Within hybrid DFT (HSE06), Hf1 O10 Ta2 W1 (P4, No. 75) (pressure: 10 GPa) is found to have a lattice constant a of 6.651 Å, a lattice constant c of 3.891 Å, a density of 8.529 g/cm³, a mean distance to the nearest neighbour of 1.832 Å and a mean distance from the Ta site to its 4 nearest neighbours of 1.845 Å. Within DFT (r2SCAN), C1 La2 Pb2 Ru2 (C2/m, No. 12) (pressure: 2 GPa) is found to have a lattice constant a of 11.93 Å, a lattice constant b of 4.355 Å, a lattice constant c of 7.648 Å, a density of 9.524 g/cm³, a mean distance to the nearest neighbour of 2.374 Å and a shortest distance from C to its first shell of neighbours of 1.854 Å. Within hybrid DFT (HSE06), Pb4CdTe5 (I4/mmm) (+1% biaxial strain in the (001) plane) is found to have a lattice constant a of 4.612 Å, a lattice constant c of 31.91 Å, a density of 7.726 g/cm³, a mean distance to the nearest neighbour of 3.100 Å, a shortest distance from Cd to its first shell of neighbours of 2.981 Å and a longest distance from Cd to its first shell of neighbours of 3.261 Å. Nb8 Ru1 (I4/mmm, No. 139) was studied in DFT (r2SCAN), where its lattice constant a equals 9.783 Å, its lattice constant c equals 3.267 Å, its density equals 8.967 g/cm³, its mean distance to the nearest neighbour equals 2.795 Å, its shortest distance from Nb to its first shell of neighbours equals 2.781 Å and its longest distance from Nb to its first shell of neighbours equals 3.300 Å. In experiments on NiGe (Pnma), a = 5.381, b = 3.428, c = 5.811 Å (diffraction, on the paper's own axes). Within DFT (r2SCAN), MnP-type NiGe (-1.5% uniaxial strain parallel to [001]) is found to have a lattice constant a of 5.340 Å, a lattice constant b of 3.456 Å, a lattice constant c of 5.721 Å, a density of 8.263 g/cm³, a mean distance to the nearest neighbour of 2.321 Å and a shortest distance from Ni to its first shell of neighbours of 2.321 Å. Cu5 Ru1 (Cmmm, No. 65) (pressure: 5 GPa) was studied in DFT (PBEsol), where its lattice constant a equals 3.639 Å, its lattice constant b equals 10.49 Å, its lattice constant c equals 3.609 Å, its density equals 10.09 g/cm³, its mean distance to the nearest neighbour equals 2.492 Å and its mean distance from the Ru site to its 12 nearest neighbours equals 2.547 Å. Ga1 Ni1 Zr1 (P-62m, No. 189) was studied in DFT (r2SCAN), where its lattice constant a equals 6.848 Å, its lattice constant c equals 3.443 Å, its density equals 7.825 g/cm³ and its mean distance to the nearest neighbour equals 2.570 Å. Within DFT (r2SCAN), Fe1 Ga1 Y1 (P4/nmm, No. 129) (biaxial ε∥ = +1%, (110) plane) is found to have a lattice constant a of 4.262 Å, a lattice constant c of 6.313 Å, a density of 6.213 g/cm³, a mean distance to the nearest neighbour of 2.566 Å, a shortest distance from Ga to its first shell of neighbours of 2.435 Å and a longest distance from Ga to its first shell of neighbours of 2.435 Å.